Calculated properties

hexagonal manganese iron arsenide MnFeAs (P-62m, hexagonal)
functional: SevenNet-l3i5 (machine-learned potential)
atomic volume: 13.0 Å³ per atom
lab value: volume = 13.38 Å³/atom (diffraction)

tetragonal yttrium scandium nitride Y2Sc3N5(110) surface (I4/mmm, tetragonal), film thickness 7.0 Å
functional: DFT (r2SCAN)
EA: 2.75 eV

cubic MoSBr (F-43m, cubic)
functional: PET-OMat-S (machine-learned potential)
atomic volume: 21.5 Å³ per atom

CoCu (P-6m2), (11-20) surface, 6.1 Å film
functional: DFT (PBEsol)
remark: doubtful
electron spin polarization in an energy window around EF: -74.14 %

2H-molybdenum diselenide
functional: r2SCAN+D3(BJ)
a: 3.302 Å
cell parameter along the c axis: 13.00 Å
lab value: a = 3.29 Å

hcp cesium(0001) surface, film thickness 4.4 Å
functional: DFT (PBEsol)
electron work function: 2.25 eV
lab value: Cs (Im-3m): work function = 2 eV

rhombohedral Sn2SbCl (R-3m, rhombohedral)
functional: DFT (PBE)
a: 4.488 Å
cell parameter along the c axis: 21.10 Å
density: 5.340 g/cm^3
average nearest-neighbor distance: 3.103 Å
avg. distance from Cl to its 6 NNs: 3.192 Å

C15 V2Zr (Fd-3m, cubic), Co(V), 1 in every 16 substituted
functional: DFT (PBEsol)
a: 7.236 Å
average distance from the dopant site to its 6 nearest neighbors: 2.493 Å
ΔV/V (per-atom volumes): -0.878 %

Ga4AlAs5 (Cm), (11-20) surface, 8.1 Å film
functional: MS2
EA: 4.05 eV

SiSn (Imm2), (100) surface, 6.3 Å film, hydrogen-capped
functional: DFT (r2SCAN)
z_max − z_min of the non-H nuclei in the slab: 4.448 Å
shortest distance between non-H atoms: 2.339 Å

tetragonal Sc-Nb-Ga compound ScNbGa2(110) surface (P4/mmm, tetragonal), film thickness 4.1 Å
functional: PW91
computed VBM–CBM gap: 0.00 eV

orthorhombic hafnium titanium chromium nitride Hf4TiCrN6 (Cmmm, orthorhombic)
functional: DFT (PBE)
atomic volume: 11.1 Å³ per atom

monoclinic Ga2PAs (Cm, monoclinic)
functional: PBEsol0
computed VBM–CBM gap: 2.58 eV
lab value: Ga2PAs (alloy, F-43m): band gap = 2.0 eV (300 K)

rock-salt barium selenide(001) surface, film thickness 6.7 Å
functional: r2SCAN+D3(BJ)
EA: 1.84 eV
lab value: BaSe (cubic, Fm-3m): electron affinity = 0.95 eV (298 K)

tetragonal W-Ni compound W2Ni(101) surface (I4/mmm, tetragonal), film thickness 8.9 Å
functional: DFT (PBE)
surface formation energy: 2.92 J/m^2

Bi3SbTe6 (Cm)
functional: PBE+D3(BJ)
average spacing between neighboring layers: 10.04 Å

KInS2 (R-3m), (11-20) surface, 3.9 Å film
functional: HSE06@PBE
computed minimum direct energy gap: 3.746 eV

FeSe, As substituting for Se in a sheet, 12.5% As
functional: DFT (PBE)
remark: doubtful
electron work function: 4.45 eV

tetragonal strontium cobalt phosphide SrCo2P2(101) surface (I4/mmm, tetragonal), film thickness 3.5 Å
functional: PET-OMat-S (machine-learned potential)
surface formation energy: 1.12 J/m^2

orthorhombic strontium stannate(001) surface (Pnma, orthorhombic), film thickness 8.7 Å
functional: PBEsol+D3(BJ)
IP: 5.90 eV
lab value: SrSnO3 (Pnma): ionisation energy = 7.923 eV (film, 11 nm, in situ UPS)

Hf3ZrO8 (P1), neutral Hf vacancy (site 1 of 3), 24-atom cell
functional: LAK
total spin magnetic moment of the cell: 4 μB
largest on-site spin moment: 0.709 μB

monoclinic Ga2B2N2SbAs (Pm, monoclinic)
functional: MACE-MPA-0 (machine-learned potential)
atomic volume: 14.3 Å³ per atom

rhombohedral Ta2C (tantalum hemicarbide) (R-3m, rhombohedral)
functional: SevenNet-0 (machine-learned potential)
formation enthalpy: -0.61 eV/atom
lab value: Ta2C (P-3m1): formation enthalpy = -197.5 kJ/mol (298 K)

monoclinic W2SSe2Te (Cm, monoclinic), free-standing 2D crystal, 1 layer thick
functional: r2SCAN+D3(BJ)
cleaving energy: 0.45 J/m^2